[r2SCAN+U] KMo3O8Sc (No. 186), temperature: 300: κ_ph ∥ c (300 K, BTE, r2SCAN with Hubbard U) = 0.63 W/m·K
[r2SCAN+U] CuKO2 (No. 63), temperature: 300: κ_ph ∥ c (300 K, BTE, r2SCAN with Hubbard U) = 13.27 W/m·K
[r2SCAN+U] Na2AgCu3O6 (C2/m), temperature: 300: κ_ph ∥ c (300 K, BTE, r2SCAN with Hubbard U) = 2.58 W/m·K
[r2SCAN+U] CuBO2 (I-42d), temperature: 300: κ_ph ∥ c (300 K, BTE, r2SCAN with Hubbard U) = 10.31 W/m·K
[r2SCAN+U] Cu3TiTa3O11 (R-3c), temperature: 300: κ_ph ∥ c (300 K, BTE, r2SCAN with Hubbard U) = 1.93 W/m·K
[r2SCAN+U+rVV10] beta-O5V2 (No. 11), temperature: 300: κ_ph ∥ c (300 K, BTE, r2SCAN with Hubbard U) = 6.65 W/m·K; vs measured: O5V2 (Pmmn): thermal conductivity = 4.4 W/(m K) (298 K)
[r2SCAN+U] CuOTl (No. 15), temperature: 300: κ_ph ∥ c (300 K, BTE, r2SCAN with Hubbard U) = 0.51 W/m·K
[r2SCAN+U] tetragonal BaO4W, temperature: 300: κ_ph ∥ c (300 K, BTE, r2SCAN with Hubbard U) = 2.33 W/m·K; vs measured: thermal conductivity = 2.256 W/(m K) (single crystal, along c, 323.15 K, laser flash diffusivity with measured specific heat and density)
[r2SCAN+U] beta-O5PV, temperature: 300: κ_ph ∥ c (300 K, BTE, r2SCAN with Hubbard U) = 3.54 W/m·K
[r2SCAN+U] Cu2Na4O3 (No. 63), temperature: 300: κ_ph ∥ c (300 K, BTE, r2SCAN with Hubbard U) = 3.70 W/m·K
[r2SCAN+U+rVV10] O3-CoLiO2, temperature: 300: κ_ph ∥ c (300 K, BTE, r2SCAN with Hubbard U) = 9.83 W/m·K; vs measured: thermal conductivity = 4 W/(m K) (polycrystal, 280 K, steady-state)
[r2SCAN+U] AuCo2CuO4 (No. 187), temperature: 300: κ_ph ∥ c (300 K, BTE, r2SCAN with Hubbard U) = 35.20 W/m·K
[r2SCAN+U] delafossite CuRhO2 (R-3m), temperature: 300: κ_ph ∥ c (300 K, BTE, r2SCAN with Hubbard U) = 66.99 W/m·K
[r2SCAN+U] O4PtTi (No. 65), temperature: 300: κ_ph ∥ c (300 K, BTE, r2SCAN with Hubbard U) = 48.72 W/m·K
[r2SCAN+U] Cu2O3 (No. 43), temperature: 300, grain: 50: κ_ph ∥ c (300 K, BTE, r2SCAN with Hubbard U) = 18.09 W/m·K, fraction of bulk lattice thermal conductivity retained at a grain size of 50 nm (300 K, r2SCAN+U) = 37 %
[r2SCAN+U] Cu2HgO4Rb4 (No. 12), temperature: 300: κ_ph ∥ c (300 K, BTE, r2SCAN with Hubbard U) = 0.73 W/m·K
[r2SCAN+U] AgCu3O2 (R-3m), temperature: 300: κ_ph ∥ c (300 K, BTE, r2SCAN with Hubbard U) = 3.20 W/m·K
[r2SCAN+U] CsCuO (No. 139), temperature: 300: κ_ph ∥ c (300 K, BTE, r2SCAN with Hubbard U) = 1.34 W/m·K
[r2SCAN+U+rVV10] Ba2SrNi3O9 (R-3c), temperature: 300: κ_ph ∥ c (300 K, BTE, r2SCAN with Hubbard U) = 2.45 W/m·K
[r2SCAN+U] BaMoO4 (No. 14), temperature: 300, grain: 10: κ_ph ∥ c (300 K, BTE, r2SCAN with Hubbard U) = 0.92 W/m·K
[r2SCAN+U] GeO4Ti (No. 65), temperature: 300: κ_ph ∥ c (300 K, BTE, r2SCAN with Hubbard U) = 32.09 W/m·K, increase in κ_L for isotopically pure versus natural material at 300 K in r2SCAN+U = 1.8 %
[r2SCAN+U] Be4CuFO4 (No. 166), temperature: 300, grain: 20: κ_ph ∥ c (300 K, BTE, r2SCAN with Hubbard U) = 41.00 W/m·K
[r2SCAN+U] CuNaO2 (No. 12), temperature: 300: κ_ph ∥ c (300 K, BTE, r2SCAN with Hubbard U) = 7.45 W/m·K
[r2SCAN+U] O6Pt2Ti (No. 136), temperature: 300: κ_ph ∥ c (300 K, BTE, r2SCAN with Hubbard U) = 36.24 W/m·K